With GGA-PBEsol, we obtain for PtPdNi₂Si₄ (space group Pm, no. 6) an average volume per atom of 13.3 Å³ per atom.

When InGaO3 (P63/mmc) is measured, the volume is 11.42 Å³/atom (diffraction). Calculations on InGaO3 (space group R3c) with GGA-PBE yield an average volume per atom of 11.5 Å³ per atom.

Calculations on GaAl3O6 (space group R32) with PBEsol+D3 (remark: doubtful: it includes the strain energy of another functional's geometry) yield an E_form of -2.83 eV/atom.

With GGA-PBEsol, we obtain for ZnB₄Sn (space group Pmmm, no. 47) (external pressure of 16 GPa) a density of states within about 0.2 eV of the Fermi energy of 0.158 states/eV per atom.